Simulation summary

compound, space group, system, theory, remark, result, experimental value
ZnMg3Te4, "P-43m, #215", -, DFT-PBEsol, -, polycrystalline shear wave velocity 1.798 km s⁻¹; Debye temperature from elastic wave velocities 189.6 K, -
hexagonal close-packed zirconium, -, "biaxial ε_∥ = -1%, (0001) plane", DFT-PBEsol, -, atomic volume 22.2 Å³ per atom, unstrained Zr (P63/mmc): volume 23.28 Å³/atom (diffraction)
PbScSe2, "P4/mmm, #123", -, revPBE, -, mean density of states in a window of roughly ±0.4 eV centred on E_F 0.611 states/eV per atom, -
Mg2Cd, Fm-3m, -, DFT (LDA), -, atomic volume 23.6 Å³ per atom, -
InCu2Ag, "P-6m2, #187", -, PET-OMat-S (machine-learned potential), doubtful: the cell is unstable against strain in DFT, stiffness matrix element C11 80.60 GPa; stiffness matrix element C12 81.58 GPa; stiffness matrix element C13 57.38 GPa; stiffness matrix element C33 122.0 GPa; stiffness matrix element C44 21.52 GPa, -
LaCu2, P6/mmm, at 5 GPa, DFT (r2SCAN), -, "in-plane ρλ product 9.475 10⁻¹⁶ Ω m²; bulk resistivity × MFP, c direction 15.00 10⁻¹⁶ Ω m²", -
VTaN2, "P-6m2, #187", -, DFT-PBEsol, -, atomic volume 9.6 Å³ per atom, -
rock-salt tin antimonide, "Fm-3m, #225", -, DFT-PBEsol, -, stiffness matrix element C44 16.09 GPa; VRH Poisson's ratio 0.292; polycrystalline longitudinal sound velocity 3.719 km s⁻¹; polycrystalline shear wave velocity 2.014 km s⁻¹; Debye temperature from elastic wave velocities 220.0 K, "SnSb (rhombohedral, incommensurately modulated superlattice, R-3m): Debye temperature 208 K (calorimetric, specific heat)"
NbWCN, P3m1, -, DFT-PBEsol, doubtful, phonon-limited basal-plane resistivity at 300 K 20.68 micro-ohm cm; phonon-limited electrical resistivity ρ_c at 300 K 29.42 micro-ohm cm; λ_e-ph 0.112; conduction-electron mean free path at 300 K 20.54 nm, -
Ga3BP4, "P-43m, #215", -, DFT (LDA), doubtful: it includes the strain energy of another functional's geometry, E_f -0.29 eV per atom, -
AlGa2ScN4, "P-4m2, #115", -, DFT-PBEsol, -, hole effective mass m_h* harmonically averaged over directions 0.900 m₀; Voigt–Reuss–Hill shear modulus 70.41 GPa; VRH Young's modulus 186.5 GPa; stiffness matrix element C11 329.9 GPa; stiffness matrix element C12 59.27 GPa, -
RuSc, "Pm-3m, #221", fixed ScAg cell, DFT-PBE, -, mean density of states in a window of roughly ±0.2 eV centred on E_F 1.242 states/eV per atom; ⟨v_F⟩ 4.193 10⁵ m/s, -
β-brass (ZnCu), -, -, DFT-PBEsol, -, a-axis lattice constant 2.909 angstrom; mass density 8.693 g/cm3; mean nearest-neighbour distance 2.520 angstrom; d_min(Zn–first shell) 2.520 angstrom; maximum first-shell bond length around zinc 2.520 angstrom, "a = 2.94 Å (β-brass, CsCl type, 298 K), density 8.32 g/cm³ (zhanghengite, calculated from X-ray cell)"
Ru2RhAg, P3m1, -, PET-OMat-S (machine-learned potential), -, lowest zone-center optical phonon frequency (negative if imaginary) 67.81 cm-1, -
antiperovskite Sr3NSb, "Pm-3m, #221", under 1 GPa pressure, DFT-PBEsol, -, a-axis lattice constant 5.099 angstrom; mass density 4.993 g/cm3; mean nearest-neighbour distance 2.761 angstrom; d_min(Sr–first shell) 2.549 angstrom; maximum first-shell bond length around strontium 2.549 angstrom; relative volume change -1.867 %, "Sr3NSb (cubic antiperovskite, Pm-3m) at ambient pressure: a = 5.173 Å"
Zr2HfCN2, "I4mm, #107", -, MACE-MPA-0 (machine-learned potential), -, Voigt–Reuss–Hill shear modulus 165.0 GPa; VRH Young's modulus 408.8 GPa; stiffness matrix element C11 472.1 GPa; stiffness matrix element C12 169.0 GPa; stiffness matrix element C13 134.2 GPa; stiffness matrix element C33 533.4 GPa, -
MoTaC2, "P-3m1, #164", -, PET-OMAD-S (machine-learned potential), -, stiffness matrix element C44 223.6 GPa; VRH Poisson's ratio 0.237; polycrystalline longitudinal sound velocity 7.148 km s⁻¹; polycrystalline shear wave velocity 4.198 km s⁻¹; Debye temperature from elastic wave velocities 627.1 K, -
ZnCSe3, "R-3c, #167", -, MACE-MPA-0 (machine-learned potential), -, Voigt–Reuss–Hill shear modulus 11.17 GPa; VRH Young's modulus 30.58 GPa; stiffness matrix element C11 65.02 GPa; stiffness matrix element C12 39.62 GPa; stiffness matrix element C13 26.39 GPa; stiffness matrix element C33 46.58 GPa, -
Ti2RuC2N, "P-3m1, #164", -, DFT-PBEsol, -, lowest zone-center optical phonon frequency (negative if imaginary) 118.7 cm-1, -
zinc-blende beryllium telluride, -, -, PET-MAD-S 1.6 (machine-learned potential), -, Tr(κ_L)/3 at 300 K 73.18 W/m·K; directionally averaged lattice thermal conductivity at 300 K without isotope scattering 120.8 W/m·K, -
ZrHf2C2N, "P3m1, #156", -, PET-OMAD-S (machine-learned potential), -, lowest zone-center optical phonon frequency (negative if imaginary) 112.8 cm-1, -
lonsdaleite silicon, -, "+1.5% strain along the [11-20] axis, no transverse cell relaxation", MS2, -, "strain energy E_s 2.791 meV/atom; σ (uniaxial, tension positive) 2.980 GPa", -
PtS (platinum(II) sulfide), "P42/mmc, #131", -2.25% [001] uniaxial strain, DFT-PBEsol, -, bulk modulus B 156 GPa, -
ZnLa, "Pm-3m, #221", -, rSCAN, -, atomic volume 26.4 Å³ per atom, volume 26.37 Å³/atom (diffraction)
B2 ZnAu, -, -, DFT-PBEsol, -, mean density of states in a window of roughly ±0.2 eV centred on E_F 0.221 states/eV per atom, -
zinc-blende CdSe, F-43m, +0.5% biaxial strain in the (001) plane, DFT-PBEsol, -, VRH Poisson's ratio 0.361; polycrystalline longitudinal sound velocity 3.551 km s⁻¹; polycrystalline shear wave velocity 1.656 km s⁻¹; Debye temperature from elastic wave velocities 182.4 K, "unstrained CdSe (P63mc): Poisson's ratio 0.38 (polycrystal, 295 K, from pulse-echo speeds of sound), longitudinal speed of sound 3.86 km/s (single crystal, 300 K, piezoelectrically active mode), transverse speed of sound 1.622 km/s (polycrystal, 295 K, ultrasonic pulse-echo), Debye temperature 181 K"
rock-salt rubidium bromide, -, -, HSE06@PBE, -, calculated energy gap 5.47 eV, band gap 7.7 eV (single crystal)
WZ indium phosphide, -, -, DFT (LDA), -, hole effective mass m_h* harmonically averaged over directions 0.147 m₀, "InP (P63mc): hole mass 0.25 m_e (nanostructure, in the basal plane, magneto-photoluminescence up to 29 T)"
ZnNaAs, "P4/nmm, #129", -, DFT-PBEsol, -, a-axis lattice constant 4.121 angstrom; cell length c 7.051 angstrom; mass density 4.529 g/cm3; mean nearest-neighbour distance 2.726 angstrom; avg. distance from Zn to its 4 NNs 2.569 angstrom, "a = 4.176, c = 7.088 Å (C38)"
Pt2Mo5Ta, "P-4m2, #115", -, DFT-PBE, doubtful: it includes the strain energy of another functional's geometry, E_f -0.18 eV per atom, -
AlInP2, "P3m1, #156", "biaxial ε_∥ = +0.8%, (0001) plane", PBE+SOC, -, hole effective mass m_h* harmonically averaged over directions 0.342 m₀, -
TaZrGe2, "R-3m, #166", -, DFT (r2SCAN), -, stiffness matrix element C13 111.6 GPa; stiffness matrix element C33 188.9 GPa; stiffness matrix element C44 106.6 GPa; VRH Poisson's ratio 0.290; polycrystalline longitudinal sound velocity 4.995 km s⁻¹; polycrystalline shear wave velocity 2.714 km s⁻¹, -